Crystal  Space group  Case  Theory  Remark  Result  lab value
Ba8NBi4F  C2/m  -  PET-MAD-S 1.6 (machine-learned potential)  -  heat of formation -1.50 eV per atom  -
Zn₃MgO₄  Amm2, #38  ε_[010] = -2.4%, uniaxial  WC  -  calculated VBM–CBM gap 1.10 eV  Mg0.25Zn0.75O (alloy, wurtzite, P63mc): band gap 3.8 eV (film, 300 K, optical absorption)
MgZnO2  P-4m2  -2% biaxial strain in the (001) plane  rigid-ion Morse (force field)  -  volume 11.8 Å3/atom  -
MgP₂TiTe₆  C2, #5  -  DFT (LDA)  not the ground state  electronic DOS g(EF) 0.605 states/eV per atom; spin polarization around the Fermi energy 14.22 %; maximum atom-resolved spin moment 0.115 μ_B  -
NbTaC₂  P-6m2, #187  (10-10) plane strained biaxially by -1.2%  DFT-PBE  -  density of electronic states g(E) within roughly 0.2 eV on either side of the Fermi level 0.214 states/eV per atom; strain energy per atom 7.711 meV atom⁻¹; mean in-plane stress (negative in compression) -8.421 GPa  -
Al₃PAs₂  I-4m2, #119  at the lattice parameters of Ga₃PAs₂  SevenNet-l3i5 (machine-learned potential)  -  bulk elastic modulus 72 GPa  -
Co₃Mn  Pm-3m, #221  -  DFT-r2SCAN  -  density of electronic states g(E) within roughly 0.2 eV on either side of the Fermi level 0.738 states/eV per atom; average electron speed at the Fermi level 3.326 10⁵ m/s; spin polarization around the Fermi energy -59.22 %; maximum atom-resolved spin moment 3.559 μ_B  Co0.75Mn0.25 (alloy, Fm-3m): ordered moment 0.6 μB (for Co, average moment)
W₂RbO₆  Fd-3m, #227  (001) plane strained biaxially by +1.6%  revPBE  doubtful: the average over energy may be far from the value at the Fermi level itself, and can even change the other way  density of electronic states g(E) within roughly 0.4 eV on either side of the Fermi level 0.498 states/eV per atom  -
SnSi₅C₆  Cm, #8  (001) plane strained biaxially by -1%  DFT-PBE  -  volume 11.1 Å3/atom  -
Li2CoCl4  Cmmm  -1.5% biaxial strain in the (001) plane  DFT-PBE  -  unit-cell parameter a 7.199 Å; unit-cell edge length b 10.10 Å; length of lattice vector c 3.657 Å; ρ 2.680 g/cm^3; average distance from each atom to its closest neighbor 2.465 Å; d_min(Co–first shell) 2.426 Å  Li2CoCl4 (low temperature orthorhombic, Cmmm): a = 7.139, b = 10.19, c = 3.594 Å (3.5 K, neutron powder diffraction, on the paper's own axes)
ZnTe  P6₂22, #180  -  PBE+D3(BJ)  -  lowest optical phonon frequency at Γ (imaginary shown as negative) 39.98 cm^-1  -
BaSrFeH6  F-43m  -  DFT-PBEsol  -  ρ 4.350 g/cm^3; average distance from each atom to its closest neighbor 1.852 Å; unit-cell parameter a 7.594 Å; mean distance d_avg of the 12 nearest atoms from the Sr site 2.700 Å  -